Within PBE, the tetragonal FeCo3 (110) surface (No. 123) (t_film = 7.1 Å) is found to have a surface energy of 2.45 J/m². Within PBE, hexagonal LiMg5 (No. 189) is found to have a volume of 22.2 Å³ per atom. Within rSCAN, Al substituting for Si in 2H-SiC (P63mc) (under -0.75% of biaxial strain in the (0001) plane, 1 in 18) is found to have a theoretical widest gap near the Fermi level of 2.521 eV and a theoretical gap between filled and empty levels of 0.000 eV. Experimentally, undoped SiC (2H, P63mc) has a band gap of 3.2 eV. Within PBE, the rock salt NbC (001) surface (No. 225) (t_film = 6.7 Å) is found to have a density of states within about 0.2 eV of the Fermi level of 0.406 states/eV per atom. Within PBE+D3(BJ), a two-dimensional (2D) nanosheet of orthorhombic Sn5ZnO6 (No. 25) (1-layer-thick film) (remark: doubtful) is found to have an electron affinity of 2.48 eV. monoclinic Si3C5 (No. 8) was studied in LDA, where its theoretical smallest direct gap equals 0.266 eV. Within PBEsol+D3(BJ), neutral Cu at an interstitial site in cubic LiLu4AlSe8 (No. 216) (28-atom supercell, referenced to the pure elements) (remark: doubtful: it includes the strain energy of another functional's geometry) is found to have a formation energy of 1.18 eV. Within RPBE, the ferroelectric LiTaO3 (11-20) surface (No. 161) (t_film = 5.1 Å) (remark: doubtful: it includes the strain energy of another functional's geometry) is found to have a surface energy of 0.79 J/m². Within r2SCAN, a neutral vacant Si site (site 7 of 8) in rhombohedral GeSi4 (No. 160) (30-atom cell, Ge-rich growth conditions) (remark: doubtful: it includes the strain energy of another functional's geometry) is found to have a formation energy of 4.21 eV. hexagonal Fe3Sn (No. 194) was studied in WC, where its density of states within about 0.2 eV of the Fermi level equals 0.616 states/eV per atom, its spin polarisation near the Fermi level equals -4.17 % and its largest spin moment on one atom equals 2.323 μB. In experiments on it, the ordered moment is 2.27 μB (single crystal, for Fe, 2 K, SQUID saturation magnetisation per Fe). Within HSE06, the (010) surface of Mg2CdHg2S2Te3 (Cm) (8.7 Å film) is found to have an electron affinity of 3.64 eV. A two-dimensional (2D) nanosheet of monoclinic Sb4Se3Te3 (No. 8) (N = 2 layers) was studied in LDA, where its theoretical band gap equals 0.28 eV. In experiments on bulk Sb2Se1.5Te1.5 (alloy), the optical gap is 0.09 eV (optical properties).